Calculated properties

hexagonal YSi$_{2}$ (yttrium disilicide) [P6/mmm, hexagonal] | PET-MAD-S 1.6 (machine-learned potential) | volume 19.2 Å³/atom; vs experimental value: volume = 17.71 Å³/atom (diffraction)
Pt4Zn3Si3 [P2/m] | PBE | density 11.00 g/cm³ | mean distance to the nearest neighbour 2.468 Å | lattice constant a 5.294 Å | lattice constant b 4.071 Å | lattice constant c 7.428 Å | β of the conventional cell 90.16 °
orthorhombic Mg$_{2}$N$_{4}$SiSn [Aem2, orthorhombic] | SCAN (remark: doubtful: it includes the strain energy of another functional's geometry) | energy relative to the I-4 order 43.70 meV/atom
tetragonal HgPb$_{2}$Sn$_{2}$Te$_{5}$ [P4mm, tetragonal], P = 4 GPa | r²SCAN | change in volume -7.432 %
NiCuAl [I4mm], -1% biaxial strain in the (100) plane | PBEsol | volume 11.7 Å³/atom
rhombohedral ordered AlP$_{0.5}$As$_{0.5}$ [R3m, rhombohedral], biaxial ε$_{∥}$ = +4.5%, (0001) plane | PBEsol | lowest optical phonon at the zone centre (negative if imaginary) 88.80 cm⁻¹
cubic Al$_{3}$BN$_{4}$ [P$\bar{4}$3m, cubic], biaxial ε$_{∥}$ = +2.4%, (001) plane | r²SCAN | hole mass (harmonic mean over directions) 0.775 m_e | energy relative to the unstrained cell 11.82 meV/atom | mean in-plane stress, positive in tension 8.350 GPa
wurtzite boron nitride | PBE+D3(BJ) | static permittivity 6.8; vs experimental value: BN (cubic): static permittivity = 7.1 (polycrystal, 298 K, hot-pressed compact of crystallites, infrared reflectivity oscillator analysis)
hexagonal Ge$_{2}$Mn$_{6}$ScSn$_{4}$ [P6/mmm, hexagonal] | PBE | density of states within about 0.4 eV of the Fermi level 0.553 states/eV per atom | spin polarisation near the Fermi level -10.64 % | largest spin moment on one atom 2.139 μB
In2GaAlO6 [Cm], +1% (001) biaxial strain | PBE | energy relative to the unstrained cell 1.209 meV/atom | mean in-plane stress, positive in tension 1.629 GPa
tetragonal O$_{9}$PbSr$_{2}$Ti$_{3}$ [P4/mmm, tetragonal], P = 4 GPa | PBE | volume 12.1 Å³/atom
tetragonal ordered CrSe$_{0.5}$Te$_{0.5}$ [P4mm, tetragonal] | rev-vdW-DF2 | net moment 0.16 μB/atom